AlB2N2P in I-4m2 (+2.4% biaxial strain in the (001) plane) was studied in DFT (LDA), where its harmonic mean of the directional hole effective masses equals 0.409 m_0, its energy difference ΔE with respect to the unstrained lattice equals 13.29 meV per atom and its mean biaxial stress (tension positive) equals 9.422 GPa.
CaMg3O4 in Pm-3m was studied in DFT-PBE, where its θD from elastic constants equals 803.1 K.
Within MS2, ceria (CeO2) in Fm-3m (-0.75% biaxial strain in the (001) plane) (remark: doubtful) is found to have an average electron effective mass of 3.11 m_0.
Sc4SN3 in Pm-3m was studied in rSCAN (remark: doubtful: it includes the strain energy of another functional's geometry), where its mixing energy relative to ScS and ScN in the Fm-3m structure equals 256.7 meV per atom.
Within DFT-r2SCAN, Cs3Bi in Fm-3m is found to have a mean NN distance of 4.060 angstrom, a unit cell dimension a of 9.376 angstrom and an average nearest-neighbor distance at the 8-coordinate Cs site of 4.060 angstrom. Experiment gives Cs3Bi (Fm-3m) a = 9.31 Å (powder, X-ray diffraction).
Within PBE+D3(BJ), Al1 Na1 Si1 in P4/nmm is found to have a volume of 19.9 A^3/atom. Experiment gives it a volume of 21.03 Å³/atom (diffraction).
Be1 Hg1 S2 in R3m ([0001] axis strained uniaxially by +1.2%) was studied in DFT-PBE, where its average electron effective mass equals 0.15 m_0.
TiTa2VC4 in P4/mmm was studied in SCAN, where its DOS near EF (about ±0.2 eV) equals 0.391 states/eV per atom.
Lu in P63/mmc (-2% uniaxial strain along [0001]) was studied in DFT-r2SCAN, where its ρ(300 K) equals 44.9 μΩ·cm. When unstrained Lu (P63/mmc) is measured, the resistivity is 58.2 μΩ cm (polycrystal, 295 K, handbook value).
NiAgCu2 in P4/mmm was studied in MACE-MPA-0 (machine-learned potential), where its volume equals 13.2 A^3/atom.
Within DFT-PBEsol, Li2 Mg1 Pb1 in Fm-3m (remark: without LO-TO splitting) is found to have a maximum zone-center phonon frequency (no LO-TO splitting) of 318 cm-1.
Within GLLB-SC, cubic SrF2 is found to have a computed energy band gap of 12.95 eV.
Within DFT-PBE, hexagonal diamond Si in P63/mmc ([11-20] axis strained uniaxially by +1%) is found to have a volume of 20.6 A^3/atom. Experiment gives unstrained Si (Fd-3m) a volume of 20.02 Å³/atom (300 K, diffraction).
Within DFT-PBEsol, LiBaBi in P63/mmc (on the lattice of LiBaSb) is found to have a mean NN distance of 3.078 angstrom and an average nearest-neighbor distance at the 3-coordinate Bi site of 2.818 angstrom.
hcp Re (-1.2% (0001) biaxial strain) was studied in PET-OMAD-S (machine-learned potential), where its energy difference ΔE with respect to the unstrained lattice equals 6.495 meV per atom and its mean biaxial stress (tension positive) equals -5.830 GPa.
w-BN in P63mc was studied in DFT-PBEsol, where its transverse sound velocity vt of the polycrystalline aggregate equals 10.54 km s⁻¹ and its θD from elastic constants equals 1904 K. Experiment gives BN (P63mc) a transverse speed of sound of 11450 m/s (wurtzite, orientational average, inelastic X-ray scattering) and a Debye temperature of 1460 K (w-BN (wurtzite)).
Within DFT-PBEsol, half-Heusler TiNiGe in F-43m is found to have a D_calc of 6.807 g cm⁻³, a mean NN distance of 2.421 angstrom, a unit cell dimension a of 5.592 angstrom and an average nearest-neighbor distance at the 8-coordinate Ni site of 2.421 angstrom. In experiments on TiNiGe (NiTiSi type, Pnma), the density is 7.11 g/cm³ (293 K, X-ray density, X-ray diffraction).
Within DFT-PBEsol, C1 N2 Ti2 V1 in I4mm is found to have a frequency of the lowest Γ-point optical mode (negative values denote imaginary frequencies) of 213.5 cm-1.
Ba1 O6 Sb2 in P-31m was studied in DFT (LDA), where its average electron effective mass equals 0.42 m_0.
CsCl-type TiOs was studied in PET-MAD-S 1.6 (machine-learned potential), where its B0 equals 211 GPa.
Within PET-OMAD-S (machine-learned potential), Al2AsP in P3m1 is found to have a volume of 21.6 A^3/atom.
Pd5 Sr1 in P6/mmm was studied in DFT-PBEsol, where its phonon-limited basal-plane resistivity at 300 K equals 20.55 μΩ·cm, its c-axis resistivity due to electron-phonon scattering at 300 K equals 15.97 μΩ·cm, its electron-phonon coupling strength λ equals 0.352 and its mean free path of electrons at 300 K equals 6.629 nm.
Within DFT-PBEsol, chromatite (CaCrO4) is found to have a volume of 13.5 A^3/atom. In experiments on it, the volume is 13.89 Å³/atom (diffraction).
rutile OsO2 (+2% (001) biaxial strain) was studied in DFT-r2SCAN, where its DOS near EF (about ±0.2 eV) equals 0.445 states/eV per atom, its Drude plasma energy ħω_p averaged over directions equals 3.314 eV, its Drude plasma frequency for light polarized in the basal plane equals 3.393 eV, its intraband plasma energy for polarisation parallel to the c axis equals 3.149 eV, its directionally averaged resistivity–mean free path product equals 16.68 10⁻¹⁶ Ω m² and its in-plane ρ0 × λ (⊥ c) equals 15.90 10⁻¹⁶ Ω m².
Cd1 Ti2 in I4/mmm (+0.8% (001) biaxial strain) was studied in DFT-r2SCAN (remark: without LO-TO splitting), where its maximum zone-center phonon frequency (no LO-TO splitting) equals 279 cm-1.
Within DFT-r2SCAN, Ga3 Ni2 in P-3m1 is found to have a volume of 13.6 A^3/atom. When it is measured, the volume is 13.89 Å³/atom (diffraction).
Cu1 Ga2 Ir1 in P4/mmm was studied in optB88-vdW (remark: doubtful: it relaxed to a cell whose proportions differ from the given one's by over 8%), where its volume equals 14.2 A^3/atom.
Ge1 N1 Na1 O1 in R3m was studied in DFT-PBEsol, where its volume equals 17.3 A^3/atom.
L12 Pt3Sc was studied in SCAN, where its formation energy equals -1.23 eV/atom. In the lab, Pt3Sc (Pm-3m) shows a formation enthalpy of -380 kJ/mol.
Within DFT-PBEsol, tetragonal ZrH2 (at 10 gigapascals) is found to have a volumetric strain of -6.219 %.
antiperovskite Sc3InB in Pm-3m was studied in DFT-PBEsol, where its D_calc equals 4.335 g cm⁻³, its mean NN distance equals 2.511 angstrom, its unit cell dimension a equals 4.638 angstrom and its average nearest-neighbor distance at the 6-coordinate B site equals 2.319 angstrom. Experimentally, it has a = 4.56 Å (diffraction).
Within DFT-r2SCAN, WNbC2 in Imm2 is found to have a DOS near EF (about ±0.2 eV) of 0.549 states/eV per atom, a mean Fermi velocity ⟨vF⟩ of 3.461 10⁵ m/s, a Drude plasma energy ħω_p averaged over directions of 4.557 eV and a directionally averaged resistivity–mean free path product of 10.04 10⁻¹⁶ Ω m².